Computed values

Within vdW-DF-C09, tetragonal FeIr<sub>3</sub> [P4/mmm] (+2.25% (001) biaxial strain, out-of-plane dimension fixed) is found to have a net moment of 0.00 μB per atom.
Within MS0, trigonal LaMnAsO<sub>6</sub> [P312] (in the unit cell of LaMnSbO<sub>6</sub>) is found to have a net moment of 0.33 μB per atom.
Within LDA, tetragonal Co<sub>4</sub>Al<sub>3</sub>Ge [P4/mmm] (ε<sub>biax</sub> = -2% in the (001) plane) is found to have a net moment of 0.09 μB per atom.
LiMnCl6 [C2/m] was studied in HISS, where its net moment equals 0.25 μB per atom.
Within PBEsol, triclinic InFeF<sub>6</sub> [P-1] (-1% uniaxial deformation along [11-20]) is found to have a net moment of 0.00 μB per atom.
Within LAK, tetragonal LaMnFePb<sub>2</sub> [I-4m2] (remark: not the ground state) is found to have a net moment of 1.37 μB per atom.
Within r2SCAN, cubic MnCoNiTl [F-43m] is found to have a net moment of 1.37 μB per atom.
Within LDA, CrGa2S4 [P-3m1] (+1.5% biaxial strain in the (0001) plane, other dimensions held) is found to have a net moment of 0.48 μB per atom.
rhombohedral VTe<sub>2</sub> [R3m] was studied in LDA, where its net moment equals 0.16 μB per atom.
Within r2SCAN+rVV10, rhombohedral CuFe<sub>2</sub>IO<sub>6</sub> [R3] is found to have a net moment of 0.00 μB per atom.
Within PBEsol, V2Ru2Pt3Au [Fmmm] is found to have a net moment of 0.09 μB per atom.
tetragonal MnCo<sub>3</sub>Ga<sub>4</sub> [P4/mmm] (+2% uniaxial deformation along [001]) was studied in PBEsol+SOC, where its net moment equals 0.27 μB per atom.
Within LDA, tetragonal Sr<sub>2</sub>MnO<sub>2</sub>Cl<sub>2</sub> [I4/mmm] is found to have a net moment of 0.62 μB per atom.
Within HSE06, cubic VPt<sub>3</sub> [Pm-3m] (uniaxial ε_[001] = +3%, ε<sub>⊥</sub> = 0) is found to have a net moment of 0.32 μB per atom. Experiment gives unstrained VPt3 (Cu3Au type, Pm-3m) a saturation moment per atom of 0.0253 μB (atomically ordered).
cubic Cr<sub>3</sub>Si [Fm-3m] was studied in LDA, where its net moment equals 0.00 μB per atom.
Within LDA, monoclinic FeAlO<sub>4</sub> [P2<sub>1</sub>/c] (in the unit cell of RuAlO<sub>4</sub>) is found to have a net moment of 0.50 μB per atom.
Within r2SCAN, orthorhombic MnNi<sub>5</sub> [Cmmm] (shear strain of +1.12% between the [100] and [010] directions) is found to have a net moment of 1.17 μB per atom.
tetragonal ScMnAu<sub>4</sub> [P4/mmm] was studied in HSEsol, where its net moment equals 0.68 μB per atom.
Within LDA, tetragonal WCu<sub>2</sub>Ni [P4/mmm] (in the unit cell of WRu<sub>2</sub>Ni) is found to have a net moment of 0.35 μB per atom.
TaCo [Pm-3m] (on the lattice of VCo) was studied in HSEsol, where its net moment equals 0.91 μB per atom.
Within PBEsol, cubic FeGaPb [F-43m] (remark: not the ground state) is found to have a net moment of 0.60 μB per atom.
rhombohedral NiPtF<sub>6</sub> [R-3] was studied in PBEsol+SOC, where its net moment equals 0.25 μB per atom. Experimentally, it has a saturation moment per atom of 0.136 μB (LiSbF6 type, 4.2 K, magnetization vs 1/H).
CrCoPd2 [P4/mmm] was studied in HSE06 (remark: doubtful: it relaxed to a cell whose proportions differ from the given one's by over 8%), where its net moment equals 1.65 μB per atom.
orthorhombic VCrPt<sub>4</sub> [Pmmm] was studied in PBEsol, where its net moment equals 0.12 μB per atom.
Within AM05+SOC, cubic VFe<sub>3</sub> [Pm-3m] (remark: doubtful) is found to have a net moment of 1.09 μB per atom.
Within vdW-DF-cx, monoclinic K<sub>2</sub>CrOCl<sub>5</sub> [Cm] is found to have a net moment of 0.11 μB per atom.
tetragonal MnAg<sub>2</sub>AuS<sub>4</sub> [I-42m] (+1% (001) biaxial strain, out-of-plane dimension fixed) was studied in r2SCAN, where its net moment equals 0.27 μB per atom.
Within r2SCAN+D3(BJ), triclinic CuSeO<sub>3</sub> [P-1] (at 6 GPa) (remark: not the ground state) is found to have a net moment of 0.20 μB per atom. As measured, CuSeO3 (Pnma) at ambient pressure has a saturation moment per atom of 0.14 μB (powder, magnetometry).
Within LDA, orthorhombic CrFeCoGaC [Pmmm] is found to have a net moment of 0.48 μB per atom.
Within r2SCAN+SOC, tetragonal FePd [I4<sub>1</sub>/amd] is found to have a net moment of 1.76 μB per atom. As measured, Fe0.5Pd0.5 (alloy, Fm-3m) has a saturation moment per atom of 1.586 μB.
tetragonal TiCo<sub>3</sub>Al<sub>2</sub> [P4/mmm] was studied in WC, where its net moment equals 0.07 μB per atom.
hexagonal Eu<sub>2</sub>Cu<sub>2</sub>SiGe [P-6m2] was studied in HISS (remark: doubtful: it relaxed to a cell whose proportions differ from the given one's by over 8%), where its net moment equals 2.33 μB per atom.